When Cu2O in Pn-3m (+1% uniaxial strain along [111]) is calculated with PET-OMat-S (machine-learned potential) (remark: without LO-TO splitting), the highest optical phonon frequency at Γ is 621 cm-1. Experimentally, unstrained Cu2O (cuprite, Pn-3m) has a highest zone-centre phonon of 605 cm⁻¹ (single crystal, infrared reflectance with Kramers-Kronig transformation).

We ran DFT-r2SCAN on S in P3221 (remark: doubtful: it relaxed to a cell whose proportions differ from the given one's by over 8%; without LO-TO splitting) and found that its highest optical phonon frequency at Γ is 493 cm-1. When S (orthorhombic S8, Fddd) is measured, the highest zone-centre phonon is 470 cm⁻¹ (powder, Raman).

When hexagonal-diamond Ge in P63/mmc ((0001) in-plane biaxial strain of +1.2%) is calculated with GFN1-xTB (tight binding) (remark: without LO-TO splitting), the highest optical phonon frequency at Γ is 227 cm-1. Measurements on unstrained Ge (4-layer polytype, P63/mmc) find a highest zone-centre phonon of 299 cm⁻¹ (powder, Raman).

When GeZn2O3 in P63mc is calculated with DFT-r2SCAN (remark: without LO-TO splitting), the highest optical phonon frequency at Γ is 525 cm-1.

When KTlAl2Cl8 in Cmmm is calculated with vdW-DF-cx (remark: without LO-TO splitting), the highest optical phonon frequency at Γ is 398 cm-1.

When CdZnO2 in P3m1 (+1.5% (0001) biaxial strain, out-of-plane dimension fixed) is calculated with MACE-MPA-0 (machine-learned potential) (remark: without LO-TO splitting), the highest optical phonon frequency at Γ is 490 cm-1.

We ran PET-MAD-S 1.6 (machine-learned potential) on B2 CoGa in Pm-3m (remark: without LO-TO splitting) and found that its highest optical phonon frequency at Γ is 244 cm-1.

When tetragonal perovskite BaTiO3 is calculated with DFT-PBE (remark: without LO-TO splitting), the highest optical phonon frequency at Γ is 572 cm-1. Measurements on it find a highest zone-centre phonon of 520 cm⁻¹ (tetragonal perovskite, powder, 300 K, Raman spectroscopy).

We ran AM05 on Be in P63/mmc ((0001) in-plane biaxial strain of -1.6%) (remark: doubtful; without LO-TO splitting) and found that its highest optical phonon frequency at Γ is 820 cm-1.

We ran DFT-PBEsol on Al3PAs2 in Imm2 (-0.5% uniaxial strain along [010]) (remark: without LO-TO splitting) and found that its highest optical phonon frequency at Γ is 419 cm-1.

When a 2D sheet of InSbSeTe2 is calculated with DFT (LDA) (remark: without LO-TO splitting), the highest optical phonon frequency at Γ is 190 cm-1.

When Be2Zn2S3Se in P3m1 is calculated with PET-OMat-S (machine-learned potential) (remark: without LO-TO splitting), the highest optical phonon frequency at Γ is 587 cm-1.

When InGaN2 in R3m is calculated with GFN1-xTB (tight binding) (remark: without LO-TO splitting), the highest optical phonon frequency at Γ is 465 cm-1.

We ran PET-OMAD-S (machine-learned potential) on LuScN2 in C2/m (remark: without LO-TO splitting) and found that its highest optical phonon frequency at Γ is 607 cm-1.

When Y3Sc3AlN7 in R3m is calculated with PET-OMat-S (machine-learned potential) (remark: without LO-TO splitting), the highest optical phonon frequency at Γ is 615 cm-1.

We ran PBE+D3(BJ) on 2H-SnS2 in P-3m1 (remark: without LO-TO splitting) and found that its highest optical phonon frequency at Γ is 334 cm-1. Measurements on it find a highest zone-centre phonon of 339 cm⁻¹ (single crystal, room-temperature far-infrared reflectivity).

When 2H-SiC in P63mc (+2.25% shear strain between [0001] and [1-100]) is calculated with DFT-PBEsol (remark: without LO-TO splitting), the highest optical phonon frequency at Γ is 828 cm-1. Measurements on unstrained SiC (3C (zinc blende), F-43m) find a highest zone-centre phonon of 797.5 cm⁻¹ (292 K, FTIR reflectance).

We ran GFN1-xTB (tight binding) on SnGe4Si in P3m1 (-2.25% biaxial strain in the (11-20) plane) (remark: without LO-TO splitting) and found that its highest optical phonon frequency at Γ is 364 cm-1.

We ran DFT-PBEsol on C in Fd-3m (remark: without LO-TO splitting) and found that its highest optical phonon frequency at Γ is 1310 cm-1. In the lab, it shows a highest zone-centre phonon of 1332.3 cm⁻¹ (diamond, triply degenerate, only first-order mode, Raman).

We ran MACE-MPA-0 (machine-learned potential) on Mg2GeTiO6 in P4/mmm (remark: without LO-TO splitting) and found that its highest optical phonon frequency at Γ is 828 cm-1.

When Li2Ca2Mg2O5 in P-3m1 is calculated with DFT-PBE (remark: without LO-TO splitting), the highest optical phonon frequency at Γ is 632 cm-1.

When HfMo2N3 in C2/m is calculated with DFT-PBEsol (remark: without LO-TO splitting), the highest optical phonon frequency at Γ is 605 cm-1.

We ran MACE-MPA-0 (machine-learned potential) on Mg2SnTiO6 in P4/mmm (remark: without LO-TO splitting) and found that its highest optical phonon frequency at Γ is 843 cm-1.

When HfO2 in P42/nmc (-0.75% biaxial strain in the (001) plane) is calculated with DFT-PBE (remark: without LO-TO splitting), the highest optical phonon frequency at Γ is 675 cm-1. In the lab, unstrained HfO2 (P21/c) shows a highest zone-centre phonon of 773 cm⁻¹ (Raman scattering).

We ran rigid-ion Morse (force field) on Zr3GeO8 in Amm2 (remark: without LO-TO splitting) and found that its highest optical phonon frequency at Γ is 900 cm-1.

We ran DFT-PBEsol on perovskite KMgF3 in Pm-3m (remark: without LO-TO splitting) and found that its highest optical phonon frequency at Γ is 462 cm-1. Experimentally, it has a highest zone-centre phonon of 456.7 cm⁻¹ (single crystal, infrared reflectivity at room temperature).

When Mg4ZrN4 in P-43m is calculated with DFT-PBE (remark: without LO-TO splitting), the highest optical phonon frequency at Γ is 645 cm-1.

When TaSbS5 in I4mm is calculated with MACE-MPA-0 (machine-learned potential) (remark: without LO-TO splitting), the highest optical phonon frequency at Γ is 443 cm-1.

When WMo in R-3m (at 6 GPa) is calculated with DFT-PBEsol (remark: without LO-TO splitting), the highest optical phonon frequency at Γ is 241 cm-1.

We ran DFT-PBEsol on Sn3Ge3N8 in Imm2 (remark: without LO-TO splitting) and found that its highest optical phonon frequency at Γ is 812 cm-1.

When MgO in Fm-3m ((111) in-plane biaxial strain of -1.5%) is calculated with DFT (LDA) (remark: without LO-TO splitting), the highest optical phonon frequency at Γ is 434 cm-1. Measurements on unstrained MgO (rocksalt, Fm-3m) find a highest zone-centre phonon of 401 cm⁻¹ (powder, IR absorption).

When half-Heusler LuNiBi in F-43m (-1.5% biaxial strain in the (001) plane, other dimensions held) is calculated with DFT-PBE (remark: without LO-TO splitting), the highest optical phonon frequency at Γ is 181 cm-1.